First-principles data

cubic palladium diselenide by r²SCAN+rVV10 -> mean atomic volume 19.9 A^3/atom; vs experimental value: PdSe2 (Pbca): volume 21.20 Å³/atom (diffraction)
As2Fe2K [I4/mmm, no. 139] by r2SCAN -> mean atomic volume 21.7 A^3/atom
CuLiPt2 [Imma, no. 74] by r2SCAN -> mean atomic volume 13.8 A^3/atom
InLi2Sn [F-43m, no. 216] by PBE -> mean atomic volume 22.3 A^3/atom